First-principles data

DFT (PBEsol) run on CoAu3In2 [Cm] finished: density of states N(E) averaged over approximately E_F ± 0.4 eV = 0.540 states/eV per atom, spin polarisation in the vicinity of the Fermi level = -27.07 %, highest spin magnetic moment among all atomic sites = 1.422 μ_B
DFT (PBEsol) run on TiVGe2 [Pmm2, orthorhombic], -1.5% biaxial strain in the (100) plane finished: V/N = 14.7 Å³ per atom
DFT (PBEsol) run on Nb4W5Mo [P4/mmm, tetragonal] finished: reflectance (589 nm) = 58.04 %, refractive index at a wavelength of 193 nm = 0.997, k at 193 nm = 3.152
r2SCAN meta-GGA run on A15 Zr3Au, -1.5% biaxial strain in the (111) plane (remark: doubtful) finished: strain energy per atom = 4.991 meV/atom
CHGNet 0.3.0 (machine-learned potential) run on LaNi7O12 [Im-3, cubic] (remark: without LO-TO splitting) finished: ω_max(Γ) = 446 cm^-1
AM05 run on Cd3MnTe4 [R3m, rhombohedral] finished: effective mass of electrons = 0.07 m_e
M08-SO run on SrHfO3 [Cmcm] finished: calculated E_gap = 8.43 eV [observed: SrHfO3 (cubic perovskite, Pm-3m): band gap = 6.1 eV]
BLYP run on MoWB [P4/mbm, tetragonal] finished: calculated E_gap = 0.00 eV
DFT-LDA run on Ag3In [I4/mmm, tetragonal], -1.6% uniaxial strain along [001] finished: calculated E_gap = 0.00 eV
WC run on YGaO3 [Pm-3m, cubic] finished: effective mass of electrons = 0.49 m_e
r2SCAN+D3(BJ) run on AtIBr2 [Cmc21], at 4 GPa (remark: doubtful) finished: effective mass of electrons = 0.27 m_e
SOGGA11 run on Hg3ZnSe4 [Amm2, orthorhombic] finished: G_Hill = 17.49 GPa, E_VRH = 45.34 GPa, Poisson's ratio (Voigt–Reuss–Hill average) = 0.296, polycrystalline P-wave velocity = 3.000 km/s, polycrystalline transverse sound velocity = 1.615 km/s
RPA@r2SCAN run on TaPt2 [Immm, orthorhombic] finished: formation energy per atom = -0.79 eV atom⁻¹
r2SCAN meta-GGA run on AlAuB4 [P6/mmm, hexagonal] finished: V/N = 9.5 Å³ per atom
HSE06 hybrid DFT run on Ag3AuZn2O8 [P-1, triclinic] finished: ρ = 7.847 g/cm³, ⟨d_NN⟩ = 1.997 Å, unit-cell edge length a = 5.623 Å, lattice constant b = 5.686 Å, c lattice constant = 6.440 Å, mean distance between the zinc site and the 8 closest atoms = 2.419 Å
DFT-LDA run on NiGe [C2/m] finished: density of states N(E) averaged over approximately E_F ± 0.2 eV = 0.395 states/eV per atom, average Fermi velocity = 5.607 10⁵ m/s
DFT (PBEsol) run on Sr2PI [R-3m, rhombohedral] finished: calculated minimum vertical band gap = 1.536 eV
r2SCAN meta-GGA run on Y4Cu2ZnGa [R-3m] finished: bulk modulus = 71 GPa
DFT (PBEsol) run on Nb5Mn4Ru [P4/mmm, tetragonal], +1% biaxial strain in the (001) plane finished: V/N = 14.4 Å³ per atom
DFT-LDA run on CuCo5 [Cmmm, orthorhombic] finished: density of states N(E) averaged over approximately E_F ± 0.2 eV = 1.118 states/eV per atom, spin polarisation in the vicinity of the Fermi level = -70.35 %, highest spin magnetic moment among all atomic sites = 1.618 μ_B
DFT (PBEsol) run on UMn2Sn2 [I4/mmm, tetragonal] (remark: not the ground state) finished: lowest zone-center optical phonon frequency (negative if imaginary) = 85.49 cm^-1
r2SCAN meta-GGA run on TiNb3W3Al [R3], +1.5% uniaxial strain along [11-20], other dimensions held finished: density of states N(E) averaged over approximately E_F ± 0.2 eV = 0.559 states/eV per atom, strain energy per atom = 4.022 meV/atom, uniaxial stress (tension positive) = 5.021 GPa
HSE06+D3 run on CF4 [Cmc2_1, orthorhombic], at 1 GPa finished: V/N = 12.4 Å³ per atom [observed: CF4 (C2/c) at ambient pressure: volume = 13.32 Å³/atom (diffraction)]
r2SCAN meta-GGA run on Ti2SiMoC4 [P3m1, trigonal] finished: elastic stiffness c33 = 350.6 GPa, elastic stiffness c44 = 43.93 GPa, Poisson's ratio (Voigt–Reuss–Hill average) = 0.347, polycrystalline P-wave velocity = 7.956 km/s, polycrystalline transverse sound velocity = 3.848 km/s, Debye temperature from elastic wave velocities = 557.7 K
SevenNet-l3i5 (machine-learned potential) run on La3Pt2CuIn3 [P-62m] finished: V/N = 24.2 Å³ per atom
SOGGA run on TlSe-type InGaTe2 [I4/mcm, tetragonal], -3% biaxial strain in the (100) plane finished: V/N = 26.6 Å³ per atom
rev-vdW-DF2 run on Hf8Ni4As3P [Cm] finished: density of states N(E) averaged over approximately E_F ± 0.4 eV = 0.646 states/eV per atom
DFT (PBEsol) run on SrAg2Sn2 [Pmmn, orthorhombic] (remark: doubtful) finished: density of states N(E) averaged over approximately E_F ± 0.2 eV = 0.490 states/eV per atom
PBEsol+U+SOC run on Ca2PtCuAl4 [Amm2, orthorhombic], on the lattice of Ba2PtCuAl4 finished: density of states N(E) averaged over approximately E_F ± 0.2 eV = 0.460 states/eV per atom
PET-OMat-S (machine-learned potential) run on Ni2AgSn [F-43m, cubic] finished: V/N = 15.0 Å³ per atom
DFT (PBEsol) run on Ir4AgCu [Amm2], -2.4% uniaxial strain along [010] finished: V/N = 13.9 Å³ per atom
PET-OMat-S (machine-learned potential) run on Pb5STe4 [R-3m, rhombohedral] finished: G_Hill = 19.12 GPa, E_VRH = 49.39 GPa, elastic stiffness c11 = 64.13 GPa, elastic stiffness c12 = 23.96 GPa, elastic stiffness c13 = 31.77 GPa, elastic stiffness c33 = 52.41 GPa